We ran r²SCAN on Lu2Cr2C3 (C2/m) and found that its net magnetic moment μ is 0.0 μ_B/atom.
When M-type GdTaO4 (C2/c) is calculated with r²SCAN, the net magnetic moment μ is 0.0 μ_B/atom. Measurements on GdTaO4 (C2/c) find a saturation moment per atom of 1.147 μB (powder, saturating magnetisation at 2 K and 9 T).
When corundum-type Ti2O3 (R-3c) is calculated with r²SCAN, the net magnetic moment μ is 0.0 μ_B/atom.
When Ba2RhSn (R3m) is calculated with r2SCAN+rVV10, the net magnetic moment μ is 0.0 μ_B/atom.
We ran r²SCAN on AgNi(SO4)2 (P-1) and found that its net magnetic moment μ is 0.1 μ_B/atom.
We ran r²SCAN on Cr2Pd6Cu (Fmmm) and found that its net magnetic moment μ is 0.0 μ_B/atom.
We ran r2SCAN+rVV10 on Y6PdTe2 (Pnma) and found that its net magnetic moment μ is 0.0 μ_B/atom.
When Cu3Mo2O9 (P-1) is calculated with r²SCAN, the net magnetic moment μ is 0.0 μ_B/atom.